DFT results

spinel cadmium thioaluminate; PBE; average volume per atom 19.9 Å^3/atom [measured: CdAl2S4 (I-4): volume = 22.82 Å³/atom (diffraction)]
Mn2ZnAl in P4/mmm, +1.5% shear strain between [110] and [001]; PBEsol; mean density of states in a window of roughly ±0.2 eV centred on EF 0.691 states/eV per atom; average Fermi velocity 3.746 10⁵ m/s; DOS spin polarization near EF -46.40 %; max. atomic spin moment ms 2.448 μ_B; ΔE vs. the undeformed cell 1.134 meV per atom; shear stress 1.916 GPa
iron metagermanate clinopyroxene; PBE+U; ΔEf -1.92 eV/atom
Lu2CoRu5B4 in Cmmm; rSCAN; average volume per atom 12.5 Å^3/atom
tetragonal Ti2Ga2SnGe in P4mm, under uniaxial strain of -1% in the [110] direction; PBEsol; computed Eg 0.00 eV
rhombohedral LiInO2 (lithium indium oxide) in R-3m, under uniaxial strain of -0.75% in the [0001] direction; PBEsol; lowest zone-center optical phonon frequency (negative if imaginary) 121.9 cm^-1
orthorhombic AgCuO in Cmme; PBEsol (remark: doubtful); lattice parameter b 7.557 Å; length of lattice vector c 3.920 Å
orthorhombic NaCs3H4 in Pmmm; r2SCAN (remark: doubtful); mh* (harmonic average over directions) 0.668 m₀
CrTaSe4, 2D slab; HSEsol; max. atomic spin moment ms 3.022 μ_B
WMoN2 in P3m1, -0.75% biaxial strain in the (11-20) plane; PBE; lattice strain Δd/d0 of the (11-20) planes 0.942 %
orthorhombic BaPb2Ti3O9 in Cmmm; PBE; ΔEf -2.55 eV/atom
monoclinic Ga5AlBi6 in Cm; revPBE; computed Eg 0.00 eV
trigonal Al4HfC4 in P-3m1; PBEsol (remark: doubtful: it includes the strain energy of another functional's geometry); ΔEf -0.29 eV/atom
rock-salt HfC in Fm-3m, at 20 GPa; PBEsol; mean density of states in a window of roughly ±0.2 eV centred on EF 0.141 states/eV per atom; direction-averaged Drude plasma frequency 3.552 eV; (ρλ)_avg over directions 27.68 10⁻¹⁶ Ω m²
LaYAl2O6 in R32, +3.6% uniaxial strain along [11-20], other dimensions held; PBE0+D3(BJ)-ATM (remark: doubtful: the cells may differ in a second way, such as a distortion that only some of them made, so their differences needn't come from the stated change); computed Eg 6.62 eV
zinc-blende beryllium selenide in F-43m; r2SCAN+D4; modulus of rigidity (Hill average) 57.17 GPa; aggregate Young's modulus Y (VRH) 139.1 GPa; elastic modulus C11 136.4 GPa; elastic modulus C12 54.33 GPa; elastic modulus C44 71.40 GPa